tetragonal TiBe12: theory against experiment

Longitudinal speed of sound
- calculated, r2SCAN meta-GGA: 11.7 km/s
- expt.: 11.4 km/s
- expt.: 11.6 km/s (ceramic, ultrasonic velocity)

Young's modulus
- calculated, r2SCAN meta-GGA: 315 GPa
- calculated, AM05: 307 GPa
- calculated, GGA-PBE: 298 GPa
- calculated, DFT-LDA: 322 GPa
- calculated, r²SCAN+D3: 333 GPa
- calculated, HSE06 hybrid DFT: 323 GPa
- calculated, PBE0: 329 GPa
- calculated, PBE+D3: 335 GPa
- calculated, rVV10: 308 GPa
- calculated, vdW-DF-cx: 292 GPa
- calculated, B3LYP: 311 GPa
- calculated, SCAN: 302 GPa
- calculated, MS2: 310 GPa
- calculated, GGA-PBEsol: 305 GPa
- expt.: 282 GPa (D2b)
- expt.: 294.9 GPa (polycrystal, nanoindentation)

Shear modulus
- calculated, GGA-PBE: 134 GPa
- calculated, r2SCAN meta-GGA: 144 GPa
- calculated, HSE06+D3: 168 GPa
- calculated, optB88-vdW: 132 GPa
- calculated, MS2: 140 GPa
- calculated, DFT-LDA: 146 GPa
- calculated, GGA-PBEsol: 138 GPa
- calculated, rev-vdW-DF2: 135 GPa
- calculated, HSE06 hybrid DFT: 148 GPa
- calculated, vdW-DF2: 133 GPa
- calculated, PBE0: 152 GPa
- calculated, r²SCAN+D4: 146 GPa
- calculated, r²SCAN0: 158 GPa
- calculated, BLYP: 124 GPa
- expt.: 128 GPa (D2b)
- expt.: 127 GPa (ceramic, ultrasonic velocity)

Bulk modulus
- calculated, GGA-PBE: 127 GPa
- calculated, PET-OMAD, Reuss's bound at 300 K, on a structure that the potential relaxed and DFT didn't: 115 GPa
- calculated, r2SCAN meta-GGA: 129 GPa
- calculated, SCAN: 127 GPa
- calculated, GGA-PBEsol: 129 GPa
- calculated, optB88-vdW: 127 GPa
- calculated, r²SCAN0: 133 GPa
- calculated, r²SCAN+D4: 130 GPa
- calculated, DFT-LDA: 137 GPa
- calculated, PBE0: 132 GPa
- calculated, optB86b-vdW: 127 GPa
- calculated, HSE06 hybrid DFT: 131 GPa
- calculated, rev-vdW-DF2: 127 GPa
- calculated, vdW-DF3-opt2: 129 GPa
- expt.: 134 GPa (298 K, adiabatic)

Transverse speed of sound
- calculated, r2SCAN meta-GGA: 7.87 km/s
- expt.: 7.5 km/s

Lattice constant c
- calculated, BLYP: 4.166 Å
- calculated, SCAN: 4.161 Å
- calculated, r²SCAN0: 4.123 Å
- calculated, DFT-LDA: 4.084 Å
- calculated, HSE06 hybrid DFT: 4.127 Å
- calculated, GGA-PBE: 4.166 Å
- calculated, r2SCAN meta-GGA: 4.153 Å
- calculated, r²SCAN+D4: 4.142 Å
- calculated, r²SCANh: 4.131 Å
- calculated, PBE0: 4.123 Å
- calculated, RPBE: 4.192 Å
- calculated, HSE06+D3: 4.041 Å
- calculated, rVV10: 4.124 Å
- calculated, GGA-PBEsol: 4.136 Å
- expt.: 4.2 Å (powder, 303 K, X-ray diffraction)
- expt.: 4.195 Å (ThMn12 type)
- expt.: 4.19 Å (D2b, alternative cell to larger D2a cell)

Density
- calculated, GGA-PBEsol: 2.324 g/cm³
- calculated, r²SCAN+rVV10: 2.33 g/cm³
- calculated, r2SCAN meta-GGA: 2.33 g/cm³
- calculated, GGA-PBE: 2.323 g/cm³
- expt.: 2.26 g/cm³ (X-ray density)
- expt.: 2.28 g/cm³ (ceramic)
- expt.: 2.288 g/cm³ (X-ray density)
- expt.: 2.25 g/cm³ (D2b)

Lattice constant a
- calculated, HSE06 hybrid DFT: 7.315 Å
- calculated, r2SCAN meta-GGA: 7.321 Å
- calculated, OFR2: 7.322 Å
- calculated, GGA-PBE: 7.322 Å
- calculated, DFT-LDA: 7.206 Å
- calculated, rVV10: 7.309 Å
- calculated, r²SCAN0: 7.317 Å
- calculated, MS2: 7.308 Å
- calculated, PBE0: 7.315 Å
- calculated, HSEsol: 7.291 Å
- calculated, rev-vdW-DF2: 7.311 Å
- calculated, GGA-PBEsol: 7.291 Å
- calculated, r²SCANh: 7.327 Å
- calculated, vdW-DF-cx: 7.333 Å
- expt.: 7.35 Å (D2b, alternative cell to larger D2a cell)

Poisson's ratio
- calculated, PBE0: 0.084
- calculated, rev-vdW-DF2: 0.109
- calculated, r²SCAN0: 0.074
- calculated, HSE06 hybrid DFT: 0.089
- calculated, RPBE: 0.107
- calculated, DFT-LDA: 0.107
- calculated, GGA-PBE: 0.108
- calculated, BEEF-vdW: 0.107
- calculated, r2SCAN meta-GGA: 0.093
- calculated, GGA-PBEsol: 0.105
- calculated, HSEsol: 0.087
- calculated, revTPSS: 0.099
- calculated, vdW-DF3-opt2: 0.109
- calculated, SCAN: 0.103
- expt.: 0.099 (D2b)